Task: estimate the vdW-DF2 result for C15 Zn2Zr.
Answer: cell volume per atom 18 Å³ per atom
In experiments on it, the volume is 16.86 Å³/atom (diffraction).

Task: estimate the HSEsol result for the iron germanide Fe2Ge3 (No. 116).
Answer: cell volume per atom 14 Å³ per atom

Q: What does r²SCAN+D4 give for Mn3Sm2Sb4S12 (No. 12)?
A: The cell volume per atom is 22 Å³ per atom.
Measurements on Mn3Sm2Sb4S12 (C2/m) find a volume of 22.05 Å³/atom (293 K, diffraction).

Q: What does RPBE give for the barium gallium tin selenide Ba4Ga4SnSe12 (No. 114)?
A: The cell volume per atom is 32 Å³ per atom.
As measured, it has a volume of 28.69 Å³/atom (153 K, diffraction).

Task: estimate the PBE result for rhombohedral gallium trifluoride.
Answer: cell volume per atom 13 Å³ per atom
As measured, GaF3 (R-3c) has a volume of 11.77 Å³/atom (293 K, diffraction).

Task: estimate the PBEsol result for the strontium tin selenide Sr2SnSe5 (No. 18).
Answer: cell volume per atom 26 Å³ per atom
Measurements on it find a volume of 26.99 Å³/atom (293 K, diffraction).

Task: estimate the HSEsol result for CrB-type scandium monosilicide (No. 63).
Answer: cell volume per atom 18 Å³ per atom

Task: estimate the r²SCANh result for monoclinic TlGaSe2 (C2/c).
Answer: cell volume per atom 29 Å³ per atom
Experimentally, TlGaSe2 (C2/c) has a volume of 28.00 Å³/atom (diffraction).